Computed values

optPBE-vdW predicts that Ga3AlP2Sb2 (#25) has a formation energy from the elements of -0.3 eV atom⁻¹.
TM predicts that CaPd2SiAs (I4mm) has a cell volume per atom of 18 Å³/atom.
HSE predicts that Cs2SnBr2Cl2I2 (#69) has a theoretical E_gap of 2.0 eV.
N12 gives BaHCl2 (P2/m) (remark: doubtful) a harmonic average of the effective mass of holes over crystal directions of 1.306 m_0.
GGA-PBEsol gives TiWPtAl5 (#25) a density of states within about 0.2 eV of the Fermi energy of 0.556 states/eV per atom, a shear modulus (VRH average) of 82.73 GPa, a VRH Young's modulus of 209.6 GPa, a Poisson's ratio (Hill) of 0.267, a polycrystalline longitudinal sound velocity of 5.787 km s⁻¹ and a transverse sound velocity vt of the polycrystalline aggregate of 3.263 km s⁻¹.
HSE gives La4Al4SeS (C2/m) a formation energy from the elements of -1.3 eV atom⁻¹.
GGA-PBEsol gives CdB2O4 (#66) a formation energy from the elements of -2.0 eV atom⁻¹.
r²SCAN predicts that SrZnO2 (#166) (+2% (10-10) biaxial strain, out-of-plane dimension fixed) (remark: without LO-TO splitting) has a top zone-centre optical mode of 737 cm^-1.
SevenNet-0 (machine-learned potential) predicts that Hf2SnTiO8 (Cmm2) has a formation energy from the elements of -3.0 eV atom⁻¹.
LDA gives SrCu2SiAs (#107) a cell volume per atom of 17 Å³/atom.
GFN1-xTB (tight binding) gives Si5C3Ge2 (#119) (+1.6% (001) biaxial strain) a theoretical E_gap of 0.5 eV.
SevenNet-0 (machine-learned potential) gives RhPt5 (C2/m) (+3.6% uniaxial strain along [100]) a min. optical phonon freq. at Γ (imag. as negative) of 40.98 cm^-1.
HSE predicts that NaIrTe2 (#164) has a cell volume per atom of 25 Å³/atom.
r2SCAN+D3(BJ) predicts that matlockite-type BiOI has a cell volume per atom of 25 Å³/atom. Experimentally, it has a volume of 24.34 Å³/atom (295 K, diffraction).
PET-OMat-S (machine-learned potential) predicts that BaCdSn2Se4 (#12) has a cell volume per atom of 30 Å³/atom.
r2SCAN+rVV10 gives CsCl-type NiMn ([111] axis strained uniaxially by +3%) a magnetization M of 2.4 μB per atom.